Calculated properties

We ran r2SCAN+rVV10 on ordered Sr<sub>0.5</sub>Ca<sub>0.5</sub>AuAs in P-62m and found that its atomic volume is 21.8 Å³ per atom.

When hexagonal close-packed ruthenium metal is calculated with r²SCAN, the atomic volume is 13.5 Å³ per atom. In the lab, it shows a volume of 13.55 Å³/atom (diffraction).

We ran r2SCAN+rVV10 on silver bismuth ruthenium oxide (AgBiRuO<sub>4</sub>) in Pmna and found that its atomic volume is 14.4 Å³ per atom.

We ran r2SCAN+rVV10 on ScNiZn<sub>3</sub>Bi<sub>4</sub> intermetallic in P6<sub>3</sub>/mmc and found that its atomic volume is 22.2 Å³ per atom.

When B2 Ge1 Ni5 O10 in C2/c is calculated with r2SCAN+U, the atomic volume is 9.2 Å³ per atom.

When sodium iron arsenide (NaFe<sub>4</sub>As<sub>12</sub>) in Im-3 is calculated with r²SCAN, the atomic volume is 17.0 Å³ per atom.

When strontium cobalt iron oxide (Sr<sub>3</sub>CoFeO<sub>5</sub>) in Cm is calculated with r2SCAN+U, the atomic volume is 14.4 Å³ per atom.

We ran r2SCAN+rVV10 on BiAl3Te6 in P-1 and found that its atomic volume is 34.0 Å³ per atom.

When iron ruthenium phosphide (FeRuP<sub>3</sub>) in Pmn2<sub>1</sub> is calculated with r2SCAN+rVV10, the atomic volume is 13.2 Å³ per atom.

When lanthanum nickel tin sulfide (La<sub>2</sub>NiSnS<sub>6</sub>) in P2<sub>1</sub>/m is calculated with r2SCAN+rVV10, the atomic volume is 20.7 Å³ per atom.

We ran r²SCAN on PrCd<sub>3</sub> intermetallic in Fm-3m and found that its atomic volume is 24.2 Å³ per atom.

We ran r²SCAN on Ti<sub>4</sub>MnIn<sub>2</sub>Ga intermetallic in Pmmm and found that its atomic volume is 17.5 Å³ per atom.

We ran r²SCAN on scandium nickel phosphide (ScNi<sub>4</sub>P<sub>2</sub>) in R-3m and found that its atomic volume is 12.4 Å³ per atom.

When Zn11Ga2O14 in P2/m (no spin) is calculated with r2SCAN+U, the atomic volume is 11.5 Å³ per atom.

When Sr3O2(SO4) in P-1 is calculated with r²SCAN, the atomic volume is 14.8 Å³ per atom.

We ran r²SCAN on Y2In3N5 in P31m and found that its atomic volume is 15.7 Å³ per atom.

When NaZnBi<sub>6</sub> intermetallic in P2<sub>1</sub>/m is calculated with r2SCAN+rVV10, the atomic volume is 30.9 Å³ per atom.

We ran r²SCAN on MnAl<sub>2</sub>Sn intermetallic in P4/mmm and found that its atomic volume is 17.9 Å³ per atom.

When manganese tin oxide (Mn<sub>2</sub>Sn<sub>2</sub>O<sub>5</sub>) in P6<sub>3</sub>/mmc is calculated with r2SCAN+U+rVV10, the atomic volume is 14.1 Å³ per atom.

We ran r2SCAN+U on cadmium nickel oxide (CdNiO<sub>2</sub>) in R-3m and found that its atomic volume is 11.0 Å³ per atom.

When titanium tantalum nitride (Ti<sub>3</sub>Ta<sub>3</sub>N<sub>5</sub>) in C2/m is calculated with r²SCAN, the atomic volume is 10.8 Å³ per atom.

We ran GGA-PBEsol on strontium gold aluminum arsenide (SrAu<sub>5</sub>Al<sub>2</sub>As) in Pmma and found that its atomic volume is 19.2 Å³ per atom.

We ran r2SCAN+rVV10 on AgAlTe2 in I-42d and found that its atomic volume is 30.2 Å³ per atom. Experimentally, it has a volume of 29.31 Å³/atom (diffraction).

When VPd<sub>2</sub> intermetallic in C2/c is calculated with r²SCAN, the atomic volume is 14.5 Å³ per atom. As measured, VPd2 (Immm) has a volume of 14.18 Å³/atom (diffraction).